First-principles data

Task: estimate the revTPSS result for YZnGe (yttrium zinc germanide) [P6_3/mmc].
Answer: cell volume per atom 19.6 Å3/atom

Q: What does r2SCANh give for Rb3BiSe3 (rubidium bismuth selenide) [P2_13]?
A: The cell volume per atom is 38.2 Å3/atom.

Task: estimate the DFT-r2SCAN result for TiNb2Mo [Immm].
Answer: cell volume per atom 17.1 Å3/atom

Q: What does DFT-r2SCAN give for PtPb4 [Ccce]?
A: The cell volume per atom is 27.8 Å3/atom.
Experiment gives PtPb4 (P4/nbm) a volume of 26.55 Å³/atom (diffraction).

Task: estimate the DFT-r2SCAN result for YNb4S8 (yttrium niobium sulfide) [P6_3/mmc].
Answer: cell volume per atom 20.7 Å3/atom

Task: estimate the DFT-r2SCAN result for Hf3HgC (hafnium mercury carbide) [Cmcm].
Answer: cell volume per atom 17.9 Å3/atom

Q: What does DFT-r2SCAN give for intermetallic Pd2ZrGa [Fm-3m]?
A: The cell volume per atom is 16.5 Å3/atom.

Task: estimate the r2SCAN+rVV10 result for defect chalcopyrite Ga2ZnSe4 [I-4].
Answer: cell volume per atom 23.7 Å3/atom

Task: estimate the B3LYP result for ordered Cd0.9375Zn0.0625Se [Im-3m].
Answer: cell volume per atom 24.0 Å3/atom

Q: What does DFT-PBEsol give for orthorhombic perovskite SnSrO3 [Pnma]?
A: The cell volume per atom is 13.2 Å3/atom.
When it is measured, the volume is 13.13 Å³/atom (diffraction).

Q: What does r2SCAN+rVV10 give for AuTh4Se3 (gold thorium selenide) [I4/mmm]?
A: The cell volume per atom is 26.7 Å3/atom.

Task: estimate the DFT-r2SCAN result for intermetallic Hf2Mn3Ir [R-3m].
Answer: cell volume per atom 15.9 Å3/atom

Task: estimate the DFT-r2SCAN result for NaNi6Ge4 (sodium nickel germanide) [P-6m2].
Answer: cell volume per atom 13.2 Å3/atom

Q: What does r2SCAN+rVV10 give for Al2Se2S [Imm2]?
A: The cell volume per atom is 23.8 Å3/atom.

Q: What does HSEsol give for AlTaO4 (aluminum tantalum oxide) [C2/m]?
A: The cell volume per atom is 11.5 Å3/atom.
In the lab, it shows a volume of 11.73 Å³/atom (diffraction).

Q: What does r2SCAN+rVV10 give for intermetallic Hf4ZnIn10Al [P4mm]?
A: The cell volume per atom is 20.8 Å3/atom.

Q: What does DFT-r2SCAN give for intermetallic Ti3Co2In3 [P-62m]?
A: The cell volume per atom is 16.6 Å3/atom.

Task: estimate the r2SCAN+rVV10 result for rock-salt MgSe [Fm-3m].
Answer: cell volume per atom 20.2 Å3/atom

Task: estimate the r2SCAN+rVV10 result for 2H-NbSe2 [P6_3/mmc] (no spin).
Answer: cell volume per atom 22.5 Å3/atom
When NbSe2 (P63/mmc) is measured, the volume is 21.44 Å³/atom (diffraction).

Task: estimate the DFT-r2SCAN result for Ca4Hg3Sb (calcium mercury antimonide) [Im-3m].
Answer: cell volume per atom 27.1 Å3/atom

Q: What does DFT-r2SCAN give for InZr2C MAX phase (no spin)?
A: The cell volume per atom is 18.4 Å3/atom.

Task: estimate the DFT-r2SCAN result for Cr2NdGe2N [P4/mmm].
Answer: cell volume per atom 15.7 Å3/atom

Task: estimate the DFT-r2SCAN result for intermetallic TaRh2 [Pnma].
Answer: cell volume per atom 15.1 Å3/atom

Task: estimate the DFT-r2SCAN result for Ag6Mo10O33 (silver molybdenum oxide) [P-1].
Answer: cell volume per atom 13.3 Å3/atom
Experiment gives Ag6Mo10O33 (P-1) a volume of 13.71 Å³/atom (diffraction).